Calculated properties

Pb2SbTaO6 [P4/mmm, tetragonal]; r2SCAN; enthalpy of formation: -1.8 eV/atom
TaCrAs2Cl2 [P-6m2, hexagonal]; r2SCAN (remark: doubtful: it includes the strain energy of another functional's geometry); enthalpy of formation: -0.4 eV/atom
ordered W0.25Mo0.75N [P63mc, hexagonal]; PBEsol; enthalpy of formation: -0.6 eV/atom
Ni6Pd5Mn [P4/mmm, tetragonal]; MACE-MPA-0 (machine-learned potential); enthalpy of formation: 0.0 eV/atom
fluorite-type Al2Pt; WC; enthalpy of formation: -0.9 eV/atom; vs lab value: formation enthalpy = -252 kJ/mol (quoted from the de Boer and Pretorius compilations)
Fe4LaCe [F-43m, cubic]; PET-OMat-S (machine-learned potential); enthalpy of formation: 0.0 eV/atom
SnTa3S6 [P63/mcm, hexagonal]; r2SCAN+rVV10 (remark: doubtful: it includes the strain energy of another functional's geometry); enthalpy of formation: -1.2 eV/atom
IrSTe [Cm, monoclinic]; PBEsol; enthalpy of formation: -0.3 eV/atom
In4Pd [Ccce, orthorhombic]; LDA (remark: doubtful: it includes the strain energy of another functional's geometry); enthalpy of formation: -0.2 eV/atom
AlSc2N3 [Immm, orthorhombic]; PBEsol (remark: doubtful: it includes the strain energy of another functional's geometry); enthalpy of formation: -1.7 eV/atom
ordered Sn1.5Ge1.5P4 [R3, rhombohedral]; PBE; enthalpy of formation: 0.2 eV/atom
AlGaBN3 [P3m1, trigonal]; rev-vdW-DF2; enthalpy of formation: -0.3 eV/atom
SbTaC2 [P63mc]; PET-MAD-S 1.6 (machine-learned potential) (remark: doubtful: it relaxed to a cell whose proportions differ from the given one's by over 8%); enthalpy of formation: 0.6 eV/atom
Sn4CuAu3 [P2/m, monoclinic]; PET-OMat-S (machine-learned potential); enthalpy of formation: -0.2 eV/atom
AlLuP2 [P3m1, trigonal]; PBEsol; enthalpy of formation: -0.7 eV/atom
ZnLa3 [Pm-3m, cubic]; SevenNet-l3i5 (machine-learned potential); enthalpy of formation: -0.1 eV/atom